HSE predicts that In substituting for Sn in PtAu2Sn3 [R-3c] (1 in 12) has a density of states within about 0.4 eV of the Fermi energy of 0.300 states/eV per atom. r²SCAN gives a (100)-oriented AuNi2Zn surface [Pmmn] (6.4 Å film) a γ_surf of 1.51 J m⁻². r2SCAN+D3(BJ) gives the (10-11) surface of MgAg3Ga3 [R-3] (12.2 Å film) a density of states within about 0.2 eV of the Fermi energy of 0.320 states/eV per atom. HSE gives a (010)-oriented CdO6Sr2Te surface [C2/m] (8.6 Å film) an average distance from each atom to its closest neighbor of 2.060 angstrom, a geometric slab thickness excluding atomic radii of 8.162 angstrom and a closest atom–atom distance of 1.848 angstrom. HSE gives a (100)-oriented MnRuScSi2 surface [I-4m2] (3.9 Å film) (remark: doubtful: it includes the strain energy of another functional's geometry) a γ_surf of 1.79 J m⁻². rev-vdW-DF2 gives a neutral missing Ti atom (site 1 of 2) in HfN4NbTi2 [P4mm] (32-atom cell, from the pure elements) (remark: doubtful: it includes the strain energy of another functional's geometry) a defect formation enthalpy ΔHf of 2.99 eV. r²SCAN gives a neutral Cu vacancy in CuTiGe [P63mc] (36-atom cell) an average outward displacement of the defect's nearest neighbors of -0.068 angstrom and a greatest distance moved by any host atom of 0.164 angstrom. HISS gives a (010)-oriented IrSi surface [P21/c] (6.8 Å film) a workfunction of 4.91 eV. In experiments on IrSi (Pnma), the work function is 5.08 eV (photoemission in UHV). r²SCAN predicts that a Pd-for-Sn substitution in L12 Pt3Sn [Pm-3m] (1 in 8) has a density of states within about 0.4 eV of the Fermi energy of 0.584 states/eV per atom. GGA-PBEsol predicts that S substituting for O in SrRuOsO6 [P312] (5.56% S) (remark: doubtful) has a computed gap between the highest occupied and lowest unoccupied levels of 0.000 eV. EV93 predicts that a (100)-oriented F6LiV surface [C2/m] (11.3 Å film) has a computed band gap Eg of 2.91 eV. r2SCAN+rVV10 gives Ru substituting for Rh in RhP3 [Im-3] (1 in 8) a substitutional energy of 0.35 eV.